| Formula | Symmetry | System | Functional | Net magnetic moment [μB/atom] | experimental value |
|---|---|---|---|---|---|
| CaCo2AsP | I4mm, #107 | - | PBEsol | 0.22 | - |
| Mn2Ag5Ga | P2/m, #10 | - | MS0 | 0.00 | - |
| SrCaFeN2 | C2/m | -1.5% uniaxial strain along [100] | r2SCAN | 0.00 | - |
| Pd3Ni13 | P-6m2, #187 | - | PBEsol | 0.57 | - |
| Y2CoNi | P4/mmm | - | v2-sregTM | 0.19 | - |
| Ba2ScFeO6 | P4/mmm | spins up-up-down | HSE06 | 0.15 | - |
| URhAl | P-62m | +2.25% uniaxial strain along [0001] | optB88-vdW | 0.63 | unstrained URhAl (P-62m): saturation moment per atom = 0.35 μB (single crystal, 2 K, SQUID magnetometry) |
| URh2Si2 | Fmmm, #69 | biaxial ε∥ = +2.25%, (110) plane | PBEsol+SOC | 0.00 | - |